According to GGA-PBEsol, O incorporated on the C sublattice in Ti$_4$CN$_3$ (Pm-3m, cubic) (1 in every 4 substituted) has a unit-cell edge length a of 4.226 angstrom, a mean dopant-site bond length (CN = 6) of 2.191 angstrom and a lattice volume change on a per-atom basis of -0.057 %. At the PBE+D3(BJ) level, Pb incorporated on the Al sublattice (site 1 of 4) in Al$_4$SeS$_3$ (P3m1, trigonal) (1 in every 16 substituted) shows a unit-cell edge length a of 3.613 angstrom, a c-axis lattice parameter of 15.62 angstrom, a mean dopant-site bond length (CN = 4) of 2.923 angstrom and a lattice volume change on a per-atom basis of -0.882 %. According to PBE+D3(BJ), cadmium dichloride (R-3m, rhombohedral) has a unit-cell edge length a of 3.856 angstrom, a c-axis lattice parameter of 17.57 angstrom, a crystallographic density D$_x$ of 4.034 g/cm^3, a nearest-neighbor distance averaged over all atoms of 2.652 angstrom and an average interlayer spacing of 5.858 angstrom. When it is measured, a = 3.854, c = 17.46 Å (hexagonal) and the density is 4.05 g/cm³ (given as relative density). At the LDA level, I substituting for Se (site 1 of 3) in a sheet of HfSSe (1 in 9) shows a unit-cell edge length a of 3.621 angstrom, a cell parameter along the b axis of 18.83 angstrom, a thickness excluding van der Waals radii of 3.515 angstrom, a mean dopant-site bond length (CN = 3) of 2.953 angstrom and an areal strain based on area per atom of -0.155 %. According to GGA-PBEsol, La substituting for Zr (site 2 of 2) in HfZr3O8 (Amm2) (1 in 6) has a unit-cell edge length a of 3.656 angstrom, a cell parameter along the b axis of 7.263 angstrom, a c-axis lattice parameter of 10.46 angstrom, a mean dopant-site bond length (CN = 4) of 2.392 angstrom and a lattice volume change on a per-atom basis of 4.995 %. According to r²SCAN, HPbOBr (Pnma, orthorhombic) has a unit-cell edge length a of 7.433 angstrom, a cell parameter along the b axis of 4.104 angstrom, a c-axis lattice parameter of 10.08 angstrom, a crystallographic density D$_x$ of 6.569 g/cm^3, a nearest-neighbor distance averaged over all atoms of 1.786 angstrom and a minimum distance between any two atoms of 0.970 angstrom. As measured, HPbOBr (Pnma) has a = 7.384, b = 4.089, c = 10.01 Å (Guinier powder X-ray diffraction, on the paper's own axes) and a density of 6.721 g/cm³ (rhombic (laurionite-type, bromolaurionite), single crystal, 292 K, printed as specific gravity). According to r²SCAN, Nb substituting for Mo (site 1 of 4) in TiMo7 (Cmmm) (14.3% Nb) has a unit-cell edge length a of 6.341 angstrom, a cell parameter along the b axis of 8.915 angstrom, a c-axis lattice parameter of 4.497 angstrom, a mean dopant-site bond length (CN = 8) of 2.749 angstrom and a lattice volume change on a per-atom basis of 1.579 %. According to GGA-PBE, Au substituting for Cd (site 2 of 2) in Cd2MgZnTe4 (I-4) (1 in 8) has a unit-cell edge length a of 6.477 angstrom, a c-axis lattice parameter of 12.88 angstrom, a mean dopant-site bond length (CN = 4) of 2.786 angstrom and a lattice volume change on a per-atom basis of -0.978 %. According to GGA-PBE, In substituting for Sn in SnSi7 (R3m) (1 in 4) has a unit-cell edge length a of 3.950 angstrom, a c-axis lattice parameter of 39.31 angstrom, a mean dopant-site bond length (CN = 4) of 2.544 angstrom and a lattice volume change on a per-atom basis of -0.313 %. At the LDA level, Br incorporated on the S sublattice (site 3 of 3) in Sn$_4$S$_5$Se$_3$ (R3m, rhombohedral) (x_Br = 20%) shows a unit-cell edge length a of 7.472 angstrom, a c-axis lattice parameter of 18.06 angstrom, a mean dopant-site bond length (CN = 3) of 2.883 angstrom and a lattice volume change on a per-atom basis of 2.432 %. At the GGA-PBEsol level, α-cadmium(II) sulfate (Pmn2$_1$, orthorhombic) shows a unit-cell edge length a of 6.519 angstrom, a cell parameter along the b axis of 4.736 angstrom, a c-axis lattice parameter of 4.768 angstrom, a crystallographic density D$_x$ of 4.702 g/cm^3, a nearest-neighbor distance averaged over all atoms of 1.612 angstrom and a minimum distance between any two atoms of 1.479 angstrom. When CdSO4 (Pmn21) is measured, a = 6.558, b = 4.698, c = 4.719 Å (diffraction, on the paper's own axes) and the density is 4.691 g/cm³ (given as specific gravity). At the GGA-PBEsol level, Sc$_2$InAl$_2$N$_5$ (C2/m, monoclinic) shows a unit-cell edge length a of 10.12 angstrom, a cell parameter along the b axis of 3.101 angstrom, a c-axis lattice parameter of 7.606 angstrom, a crystallographic density D$_x$ of 5.258 g/cm^3, a nearest-neighbor distance averaged over all atoms of 2.100 angstrom and a β (conventional cell) of 119.5 °. At the rev-vdW-DF2 level, Sc$_2$Ge$_2$Te$_5$ (P-3m1, trigonal) shows a unit-cell edge length a of 4.170 angstrom and a c-axis lattice parameter of 17.07 angstrom. At the GGA-PBEsol level, Pb incorporated on the Al sublattice in GaAlSb$_2$ (R3m, rhombohedral) (biaxial ε$_∥$ = +2.4% in (0001) ({111} in cubic indices), 1/7 substitution) shows a unit-cell edge length a of 4.448 angstrom, a c-axis lattice parameter of 21.25 angstrom, a mean dopant-site bond length (CN = 4) of 2.942 angstrom and a lattice volume change on a per-atom basis of 1.193 %. At the GGA-PBEsol level, zinc tin trioxide (C2/m, monoclinic) shows a unit-cell edge length a of 12.87 angstrom, a cell parameter along the b axis of 3.240 angstrom, a c-axis lattice parameter of 6.065 angstrom, a crystallographic density D$_x$ of 6.284 g/cm^3, a nearest-neighbor distance averaged over all atoms of 1.961 angstrom and a β (conventional cell) of 104.0 °. According to GGA-PBE, CsRb$_4$Ca$_2$As$_3$ (I4/mmm, tetragonal) has a unit-cell edge length a of 5.454 angstrom, a c-axis lattice parameter of 25.48 angstrom, a crystallographic density D$_x$ of 3.416 g/cm^3, a nearest-neighbor distance averaged over all atoms of 3.429 angstrom and a minimum distance between any two atoms of 3.062 angstrom. According to GGA-PBE, Hg$_2$Mg$_2$S$_3$Se (P3m1, trigonal) has a unit-cell edge length a of 4.198 angstrom and a c-axis lattice parameter of 13.60 angstrom. According to LDA, La$_2$GaAlO$_6$ (R-3, rhombohedral) has a unit-cell edge length a of 5.392 angstrom, a c-axis lattice parameter of 13.06 angstrom, a crystallographic density D$_x$ of 7.129 g/cm^3, a nearest-neighbor distance averaged over all atoms of 1.999 angstrom and a minimum distance between any two atoms of 1.884 angstrom. At the PBE+D3(BJ) level, S substituting for Se (site 3 of 3) in InGa3TeSe3 (P3m1) (1 in 12) shows a unit-cell edge length a of 3.911 angstrom, a c-axis lattice parameter of 16.18 angstrom, a mean dopant-site bond length (CN = 3) of 2.420 angstrom and a lattice volume change on a per-atom basis of -0.659 %. At the GGA-PBE level, a (11-20) surface slab of Li$_3$InGa (film thickness ~9 Å) shows a unit-cell edge length a of 5.444 angstrom, a cell parameter along the b axis of 7.941 angstrom, a nearest-neighbor distance averaged over all atoms of 2.733 angstrom and a thickness excluding van der Waals radii of 7.543 angstrom. At the GGA-PBEsol level, MoSiC$_2$ (P3m1, trigonal) shows a unit-cell edge length a of 3.098 angstrom and a c-axis lattice parameter of 16.49 angstrom. According to PBE+D3(BJ), MoW$_3$S$_8$ (Imm2, orthorhombic) has a unit-cell edge length a of 3.153 angstrom, a cell parameter along the b axis of 24.25 angstrom and a c-axis lattice parameter of 5.462 angstrom. At the rev-vdW-DF2 level, Nb incorporated on the Mo sublattice (next to 6 Se) in MoSeTe (P-6m2, hexagonal) (1 in every 8 substituted) shows a unit-cell edge length a of 3.430 angstrom, a c-axis lattice parameter of 13.46 angstrom, a mean dopant-site bond length (CN = 6) of 2.599 angstrom and a lattice volume change on a per-atom basis of 0.180 %. At the GGA-PBEsol level, Ba incorporated on the Na sublattice in NaNbSe$_2$ (P6$_3$/mmc, hexagonal) (12.5% Ba doping, +1.2% biaxial strain in the (0001) plane) shows a unit-cell edge length a of 3.559 angstrom, a c-axis lattice parameter of 15.10 angstrom, a mean dopant-site bond length (CN = 6) of 3.082 angstrom and a lattice volume change on a per-atom basis of 2.263 %.